Compound & Functional & B$_{RPA}$ [GPa] & experiment \\
\hline
c-BAs & the RPA on the bulk modulus (on r2SCAN's orbitals) & 142 & bulk modulus = 148 GPa (zinc blende) \\